As measured, Sr2CaWO6 (P21/c) has a = 5.77, b = 5.854 Å (powder X-ray diffraction, on the paper's own axes). Calculations on Sr2CaWO6 (P21/c) with vdW-DF3-opt2 yield a lattice constant a of 5.749 Å, a lattice constant b of 5.874 Å, a lattice constant c of 10.010 Å and a cell angle β of 125.20 degrees.
With HSE06, corrected for spin-orbit coupling, we obtain for Cs2HfF6 (cesium hexafluorohafnate) (P-3m1, trigonal) a theoretical band gap of 9.3 eV.
Experiment gives CdIn2S4 (Fd-3m) a band gap of 2.28 eV (spinel, 300 K, indirect, allowed, optical). With BEEF-vdW, we obtain for CdIn2S4 (Fd-3m) a theoretical band gap of 1.1 eV.
Measurements on Tl6SI4 (P4/mnc) find a formation enthalpy of -595.1 kJ/mol (298 K, EMF). Calculations on Tl6SI4 (P4/mnc, tetragonal) with r²SCAN-L yield a formation energy of -0.7 eV per atom.